Simulation summary

Compound & Symmetry & Functional & Remark & Result & experimental value \\
\hline
ScRhInAl4 & P4/mmm & PET-OMat-S (machine-learned potential) & - & elastic constant C44 48.75 GPa; Poisson's ratio (Hill average) 0.264; longitudinal speed of sound in a polycrystal 5.842 km/s; transverse speed of sound in a polycrystal 3.309 km/s; elastic Debye temperature 417.3 K & - \\
Mg$_3$AlB$_8$ & P6/mmm & r²SCAN & - & lattice constant a 3.045 Å; lattice constant c 13.76 Å; density 2.802 g/cm³; mean distance to the nearest neighbour 1.986 Å & - \\
TaMnPd$_2$ & I4/mmm & PET-OMat-S (machine-learned potential) & not the ground state & elastic constant C44 111.3 GPa; Poisson's ratio (Hill average) 0.246; longitudinal speed of sound in a polycrystal 4.447 km/s; transverse speed of sound in a polycrystal 2.582 km/s; elastic Debye temperature 345.1 K & - \\
TeSeO$_4$ & C2 & MACE-MPA-0+D3(BJ) (machine-learned potential) & - & volume 16.0 Å³/atom & TeSeO4 (P1): volume = 15.14 Å³/atom (diffraction) \\